Calculated properties

HSE06@PBE predicts that PbCaSb4O12 (No. 162) has a theoretical band gap of 3.63 eV.
LDA (VWN) predicts that AuVO2 (No. 166) (spin-polarized, FM) has a theoretical band gap of 0.00 eV.
r²SCAN gives SnPb4Se5 (I-4m2) a theoretical band gap of 0.00 eV.
HSE03 predicts that ZnGa2PbO6 (No. 187) has a theoretical band gap of 0.00 eV.
HSE06@PBE gives Ba2BiTaO6 (I4/m) a theoretical band gap of 3.94 eV. Measurements on Ba2BiTaO6 (R-3) find a band gap of 3.2 eV (film, 40 nm, optical absorption).
PBEsol gives GeSiN2O (No. 8) (uniaxially strained by +1% along [100]) a theoretical band gap of 3.41 eV.
rev-vdW-DF2 predicts that TaWSe4 (P-6m2) has a theoretical band gap of 0.00 eV.
GW (G0W0@PBE) gives calcium dihydride (No. 136) (pressurized to 16 GPa) a theoretical band gap of 3.49 eV.